Simulation summary

Formula	Symmetry	System	experiment	Method	Remark	Result
F<sub>3</sub>FeH<sub>6</sub>O<sub>3</sub>	R3m, #160	-	-	DFT (PBEsol)	not the ground state; doubtful	unit-cell edge length a 7.046 Å; unit-cell parameter c 8.698 Å
CoPt	P-3m1, #164	(0001) biaxial strain, ε = +1%	-	PBEsol+DMFT	-	long-time d-shell moment in the paramagnet (maximum over sites) 1.260 Bohr magnetons; instantaneous d-shell moment (maximum over sites) 1.784 Bohr magnetons; mass enhancement m*/m 2.729
Hf<sub>4</sub>InPt<sub>4</sub>Sb<sub>2</sub>Tl	I-4, #82	-	-	PET-OMat-S+D3(BJ) (machine-learned potential)	-	mean atomic volume 21.1 A^3/atom
Sr3In2O4Te2	R-3m	-	-	rVV10	-	mean atomic volume 20.9 A^3/atom
Hf2Ti4PtSb	Pm	-	-	AM05	doubtful: it includes the strain energy of another functional's geometry	formation energy -0.50 eV per atom
Nb₂SSeTe₂	P3m1	+0.5% biaxial strain in the (0001) plane	-	r2SCAN meta-GGA	-	electronic density of states near the Fermi level (within about 0.4 eV) 0.728 states/eV per atom
FeGa<sub>2</sub>Ti<sub>2</sub>	P4/mbm, #127	(001) biaxial strain, ε = +3%	-	PET-OMat-S (machine-learned potential)	-	strain energy 13.89 meV/atom; avg. in-plane stress (+ = tension) 4.783 GPa
Ca2HfS4	Pbam	-	-	r2SCAN meta-GGA	-	formation energy -2.17 eV per atom
C<sub>2</sub>H<sub>12</sub>In<sub>2</sub>N<sub>2</sub>	P2<sub>1</sub>/c, #14	-	-	r2SCAN+D4+SOC	-	conduction-band effective mass 0.91 m_e
Fe2Au6Li	C2/m	on the lattice of Fe2Au6Cu	-	WC	-	calculated band gap 0.00 eV
HfMoSi<sub>4</sub>Zr<sub>4</sub>	P4/m, #83	constrained to the HfTi<sub>4</sub>MoSi<sub>4</sub> lattice	-	DFT-LDA	-	electronic density of states near the Fermi level (within about 0.2 eV) 0.359 states/eV per atom
CdCl<sub>6</sub>Rh	R-3, #148	-	-	MS0	-	formation energy -0.70 eV per atom
S<sub>4</sub>Se<sub>6</sub>Sn<sub>5</sub>	C2/m, #12	-	SnS0.8Se1.2 (alloy, P-3m1): band gap = 1.53 eV (300 K, piezoreflectance)	TPSS	-	calculated band gap 0.91 eV
Li<sub>4</sub>O<sub>4</sub>Ru	I4/m, #87	-	-	SevenNet-l3i5 (machine-learned potential)	-	mean atomic volume 10.8 A^3/atom
Nb5Pb	Cmmm	-1% biaxial strain in the (010) plane	-	MACE-MPA-0 (machine-learned potential)	-	mean atomic volume 18.9 A^3/atom
AgB<sub>2</sub>Cl<sub>8</sub>Ni	P-3m1, #164	-	-	MGGAC	doubtful: the average over energy may be far from the value at the Fermi level itself, and can even change the other way	electronic density of states near the Fermi level (within about 0.4 eV) 0.232 states/eV per atom